{"compound": "Ni2AuSn", "space_group": "Fm-3m", "method": "DFT (PBE)", "incompressibility [GPa]": 148}
{"compound": "zinc blende cadmium sulfide", "space_group": "F4̄3m", "method": "CHGNet 0.3.0+D3(BJ) (machine-learned potential)", "incompressibility [GPa]": 60, "experiment": "CdS (P63mc): bulk modulus = 62 GPa"}
{"compound": "ordered NiGe₀.₅Si₀.₅", "space_group": "P2₁/m", "method": "MACE-MPA-0 (machine-learned potential)", "incompressibility [GPa]": 150}
{"compound": "yttrium orthoaluminate (YAlO₃)", "space_group": "R3̄", "method": "DFT (PBEsol)", "incompressibility [GPa]": 179, "experiment": "YAlO3 (Pnma): bulk modulus = 192 GPa"}
{"compound": "La₉Pd₅Pt intermetallic", "space_group": "P1", "method": "SevenNet-l3i5 (machine-learned potential)", "incompressibility [GPa]": 45}
{"compound": "wurtzite MgSe", "space_group": "P63mc", "method": "DFT (LDA)", "incompressibility [GPa]": 50, "experiment": "MgSe (Fm-3m): bulk modulus = 62.8 GPa (powder, energy-dispersive X-ray diffraction under pressure)"}
{"compound": "NiIr₃ intermetallic", "space_group": "Pm3̄m", "method": "DFT (PBE)", "incompressibility [GPa]": 301}
{"compound": "HfTi₂Nb₃C₃N₃", "space_group": "Cm", "method": "MACE-MPA-0 (machine-learned potential)", "incompressibility [GPa]": 267}
{"compound": "magnesium tin selenide (MgSn₃Se₄)", "space_group": "Pm3̄m", "method": "MACE-MPA-0 (machine-learned potential)", "incompressibility [GPa]": 48}
{"compound": "CaHfNP", "space_group": "R3m", "method": "PET-OMat-S (machine-learned potential)", "incompressibility [GPa]": 112}
{"compound": "palladium tin lead germanide (Pd₈Sn₃PbGe₄)", "space_group": "Cm", "method": "PET-OMAD-S (machine-learned potential)", "incompressibility [GPa]": 121}
{"compound": "magnesium cadmium chromium selenide (MgCdCr₄Se₈)", "space_group": "F4̄3m", "method": "MACE-MPA-0 (machine-learned potential)", "incompressibility [GPa]": 65}
{"compound": "InAlPSb", "space_group": "Pm", "method": "DFT (PBE)", "incompressibility [GPa]": 53}
{"compound": "In₃Al₃P₃Sb₂As", "space_group": "Pmm2", "method": "PET-OMat-S (machine-learned potential)", "incompressibility [GPa]": 55}
{"compound": "FeCo₂Pt₃ intermetallic", "space_group": "P4/mmm", "method": "DFT (PBEsol)", "incompressibility [GPa]": 246}
{"compound": "hafnium zirconium titanium nitride (HfZrTiN₃)", "space_group": "Imm2", "method": "PET-MAD-S 1.6 (machine-learned potential)", "incompressibility [GPa]": 224}
{"compound": "platinum palladium telluride (PtPdTe₄)", "space_group": "P2₁/c", "method": "SevenNet-l3i5 (machine-learned potential)", "incompressibility [GPa]": 81}
{"compound": "Hf2TiCN2", "space_group": "P-3m1", "method": "PET-OMat-S (machine-learned potential)", "incompressibility [GPa]": 246}
{"compound": "ordered Si₀.₁₂₅Ge₀.₈₇₅", "space_group": "P4̄3m", "method": "Tersoff (force field)", "incompressibility [GPa]": 78}
{"compound": "In3Al2GaP3As3", "space_group": "Cm", "method": "DFT (PBEsol)", "incompressibility [GPa]": 68}
{"compound": "ordered Ta₀.₅Nb₀.₅N", "space_group": "P3̄m1", "method": "PET-OMAD-S (machine-learned potential)", "incompressibility [GPa]": 305}
{"compound": "Zr2SnSiO8", "space_group": "P-1", "method": "MACE-MPA-0 (machine-learned potential)", "incompressibility [GPa]": 197}
{"compound": "Ti₂Pt₂GeSi", "space_group": "R3m", "method": "PET-OMat-S (machine-learned potential)", "incompressibility [GPa]": 158}
{"compound": "SnSiO4", "space_group": "P21", "method": "DFT (PBEsol)", "incompressibility [GPa]": 25}